Calculated properties

ScIn<sub>2</sub>YN<sub>4</sub> in P3m1, biaxial ε<sub>∥</sub> = +1.5%, (11-20) plane by DFT (r2SCAN) -> a-axis lattice constant 3.680 Å, cell parameter along the c axis 11.12 Å, crystallographic density D<sub>x</sub> 5.423 g/cm³, ⟨d<sub>NN</sub>⟩ 2.160 Å, shortest In–neighbor distance in the first coordination shell 2.190 Å, d<sub>max</sub> from In to its first coordination shell 2.212 Å
GeSi2O6 in C2 by rigid-ion Morse (force field) -> atomic volume 13.7 Å^3/atom
WMoO<sub>6</sub>, isolated sheet, both in-plane lattice constants changed by -3% by DFT-PBEsol (remark: doubtful) -> workfunction 7.90 eV
In<sub>2</sub>Fe<sub>2</sub>CSe in P4mm, biaxial ε<sub>∥</sub> = +0.8%, (001) plane by DFT-PBEsol -> mean density of states in a window of roughly ±0.2 eV centred on E<sub>F</sub> 0.533 states/eV per atom, E(ε) − E(0) 1.414 meV per atom, average of the two in-plane principal stresses (tension taken as positive) 1.682 GPa
SnSi<sub>3</sub> in P3m1, in the unit cell of GeSi<sub>3</sub> by GFN1-xTB (tight binding) -> elastic stiffness c11 145.9 GPa, elastic stiffness c12 86.83 GPa, elastic stiffness c13 75.04 GPa, elastic stiffness c33 184.9 GPa, elastic stiffness c44 -9.08 GPa
ZrWS<sub>4</sub> in P-6m2, biaxial ε<sub>∥</sub> = +1%, (0001) plane by PBE+D3(BJ) -> E(ε) − E(0) 2.374 meV per atom, average of the two in-plane principal stresses (tension taken as positive) 2.211 GPa
Na<sub>2</sub>SbNO<sub>6</sub> in R32 by PET-OMat-S+D3(BJ) (machine-learned potential) -> elastic stiffness c44 7.63 GPa
LiBO2 in I-42d, -1.5% uniaxial strain along [001], other dimensions held by DFT-PBEsol -> ⟨d<sub>NN</sub>⟩ 1.597 Å, shortest O–neighbor distance in the first coordination shell 1.481 Å, d<sub>max</sub> from O to its first coordination shell 1.481 Å
CsCoCl3 in R-3m by DFT-PBEsol (remark: not the ground state) -> atomic volume 24.7 Å^3/atom [experiment: CsCoCl3 (P63/mmc): volume 27.09 Å³/atom (diffraction)]
AgIn in P4/mmm, +3.6% biaxial strain in the (001) plane, other dimensions held by DFT-PBE -> mean density of states in a window of roughly ±0.2 eV centred on E<sub>F</sub> 0.385 states/eV per atom, Fermi-surface average of v<sub>F</sub> 11.60 10⁵ m/s, E(ε) − E(0) 20.77 meV per atom, average of the two in-plane principal stresses (tension taken as positive) 3.576 GPa
SiGa in I-4m2 by AM05 -> atomic volume 16.5 Å^3/atom
TiS2 in P-3m1 by DFT (LDA) -> Fermi-surface average of v<sub>F</sub> 3.576 10⁵ m/s
B<sub>2</sub>NP in R3m, biaxial ε<sub>∥</sub> = +1.5%, (0001) plane by PET-OMAD-S (machine-learned potential) -> lowest optical phonon frequency at Γ (imaginary shown as negative) 291.7 1/cm
FeCo3Ni in R3m by PET-OMat-S (machine-learned potential) -> compression modulus 171 GPa
Cd2SeTe in P3m1 by PBE0 -> calculated E<sub>gap</sub> 1.57 eV
cubic CsMnF3 in Pm-3m by SCAN -> largest local spin magnetic moment μ<sub>spin</sub> 4.588 Bohr magnetons [experiment: ordered moment 4.77 μB (for Mn, 10 K, neutron powder diffraction)]
Cd<sub>3</sub>Br<sub>4</sub>Cl<sub>2</sub> in P-1, biaxial ε<sub>∥</sub> = -2.4%, (100) plane by r²SCAN+D3(BJ) -> atomic volume 26.9 Å^3/atom
nickel(II) chloride, isolated sheet by revPBE -> IP 6.55 eV
Pb<sub>3</sub>ZrPtO<sub>7</sub> in I4mm by DFT (r2SCAN) (remark: doubtful) -> mean density of states in a window of roughly ±0.4 eV centred on E<sub>F</sub> 0.089 states/eV per atom
MnFe<sub>2</sub>Pt<sub>4</sub>Ni<sub>5</sub> in Pmm2 by SevenNet-l3i5 (machine-learned potential) -> isotropic shear modulus μ (Hill approximation) 67.91 GPa, aggregate Young's modulus Y (VRH) 180.4 GPa
Zn<sub>2</sub>SSe in P-4m2 by HSEsol -> calculated minimum direct band gap 2.701 eV
In<sub>5</sub>GaPAs<sub>5</sub> in Cm by MACE-MPA-0 (machine-learned potential) -> atomic volume 28.2 Å^3/atom
PZT 50/50 in I4/m, biaxial ε<sub>∥</sub> = +2%, (110) plane by DFT-PBEsol -> atomic volume 13.3 Å^3/atom
Hf2WTi2C5 in R3m by DFT-PBEsol -> calculated E<sub>gap</sub> 0.00 eV
ErFeNiSi<sub>2</sub> in I-4m2 by MACE-MPA-0 (machine-learned potential) -> lowest optical phonon frequency at Γ (imaginary shown as negative) 123.8 1/cm
barium germanate in Amm2 by AM05 -> harmonic mean of the directional hole effective masses 1.594 m₀, isotropic shear modulus μ (Hill approximation) 33.33 GPa, aggregate Young's modulus Y (VRH) 85.75 GPa, polycrystalline Poisson's ratio ν (Hill average) 0.286, polycrystalline longitudinal sound velocity 4.297 km/s
MnRhCd<sub>2</sub> in Fm-3m by MACE-MPA-0 (machine-learned potential) (remark: without LO-TO splitting) -> maximum zone-center phonon frequency (no LO-TO splitting) 174 1/cm
CuAlSiO<sub>4</sub> in I2<sub>1</sub>2<sub>1</sub>2<sub>1</sub>, under an applied pressure of 3 GPa by optB88-vdW -> calculated E<sub>gap</sub> 1.36 eV
AgGaTe2 in I-42d by HSE06@PBE -> calculated E<sub>gap</sub> 1.10 eV [experiment: band gap 1.15 eV]
hafnium nitride in P6<sub>3</sub>/mmc, biaxial ε<sub>∥</sub> = -1%, (0001) plane by DFT-PBE -> lattice strain perpendicular to the (0001) planes 0.460 %
V<sub>3</sub>B<sub>2</sub> in P4/mbm by PET-MAD-S 1.6 (machine-learned potential) -> atomic volume 9.8 Å^3/atom [experiment: volume 10.02 Å³/atom (diffraction)]
KLiTaNbO<sub>6</sub> in C2, in the unit cell of LiAgTaNbO<sub>6</sub> by WC -> harmonic mean of the directional hole effective masses 1.798 m₀